{"compound": "ilmenite-type magnesium metagermanate", "system": "-1.5% uniaxial strain along [1-100], other dimensions held", "method": "AM05", "computed electronic band gap [eV]": 4.17, "experimental value": "unstrained MgGeO3 (Pbca): optical gap 5.68 eV (polycrystal, 295 K, diffuse reflectance)"}
{"compound": "C₄H₄O₂", "space_group": "P-1", "system": "at 4 GPa", "method": "GLLB-SC", "computed electronic band gap [eV]": 5.74}
{"compound": "C₂Ge₃Pb₂Si₃", "space_group": "R3m", "method": "MS2", "computed electronic band gap [eV]": 0.00}
{"compound": "FeGa₅Os₄", "space_group": "P4/mmm", "method": "r2SCAN+SOC", "computed electronic band gap [eV]": 0.00}
{"compound": "CrAu2", "space_group": "Pnma", "system": "at 12 GPa", "method": "hybrid DFT (HSE06)", "computed electronic band gap [eV]": 0.00}
{"compound": "Ni₃PdPt₂", "space_group": "P3m1", "method": "hybrid DFT (HSE06)", "computed electronic band gap [eV]": 0.00}
{"compound": "C₆H₁₆Ga₂Cl₄N₂", "space_group": "P-1", "method": "sX-LDA", "computed electronic band gap [eV]": 5.69}
{"compound": "SeV₃", "space_group": "I-42m", "system": "+1.5% uniaxial strain along [001]", "method": "DFT (r2SCAN)", "computed electronic band gap [eV]": 0.00}
{"compound": "Ga2TeSe", "space_group": "P3m1", "method": "MS-B86bl", "computed electronic band gap [eV]": 0.69, "experimental value": "GaTe0.5Se0.5 (alloy, monoclinic, C2/m): band gap 1.8 eV (nanostructure, photoluminescence)"}
{"compound": "Ag₉FeZn₂", "space_group": "P4/mmm", "system": "on the lattice of FePd9Zn2", "method": "DFT (r2SCAN)", "computed electronic band gap [eV]": 0.00}
{"compound": "NbO₉Pb₄Ta", "space_group": "P3c1", "method": "hybrid DFT (HSE06)", "computed electronic band gap [eV]": 3.01}
{"compound": "CGeO₄", "space_group": "I-4", "method": "mBJ", "computed electronic band gap [eV]": 7.50}
{"compound": "PbGeTe6", "space_group": "P4/mmm", "method": "r2SCAN+rVV10", "computed electronic band gap [eV]": 0.00}
{"compound": "PbHfO₃ (lead hafnium oxide)", "space_group": "Ima2", "system": "+3% shear strain between [001] and [010]", "method": "hybrid DFT (HSE06)", "computed electronic band gap [eV]": 3.16, "experimental value": "unstrained PbHfO3 (perovskite, Pbam): band gap 3.4 eV (optical measurement)"}
{"compound": "CuAuSn", "space_group": "I4/mmm", "method": "DFT (r2SCAN)", "computed electronic band gap [eV]": 0.00}
{"compound": "As₃InTi₄", "space_group": "P6₃/mmc", "system": "+3% biaxial strain in the (11-20) plane", "method": "HSE12", "computed electronic band gap [eV]": 0.00}
{"compound": "LaPtRuSi₂", "space_group": "P4/nmm", "method": "vdW-DF2", "computed electronic band gap [eV]": 0.00}
{"compound": "kyanite (Al2SiO5)", "space_group": "P-1", "system": "+2% biaxial strain in the (001) plane", "method": "rMGGAC", "remark": "doubtful: a label or description may not fit the structure that was computed", "computed electronic band gap [eV]": 6.76, "experimental value": "unstrained Al2SiO5 (kyanite, P-1): band gap 9.4 eV (300 K, normal-incidence specular reflectance)"}
{"compound": "PdPtV", "space_group": "Pmmn", "method": "hybrid DFT (HSE06)", "computed electronic band gap [eV]": 0.00}
{"compound": "CdPb₄Se₃Te₂", "space_group": "R-3m", "method": "DFT (PBEsol)", "computed electronic band gap [eV]": 0.45}
{"compound": "BGaP₂", "space_group": "P3m1", "system": "+0.8% biaxial strain in the (11-20) plane", "method": "GW (G0W0@r2SCAN)", "computed electronic band gap [eV]": 0.96}
{"compound": "L12 Cu₃Pt", "system": "+1% biaxial strain in the (110) plane", "method": "hybrid DFT (HSE06)", "computed electronic band gap [eV]": 0.00, "experimental value": "unstrained Cu3Pt (ordered L1_2, Pm-3m): band gap 0 eV (metallic, no gap)"}
{"compound": "MnNi5", "space_group": "P-62m", "method": "HSE12s", "computed electronic band gap [eV]": 0.00}
{"compound": "Ga₂In₅PSb₆", "space_group": "R3m", "system": "+2% biaxial strain in the (0001) plane", "method": "vdW-DF2", "computed electronic band gap [eV]": 0.00}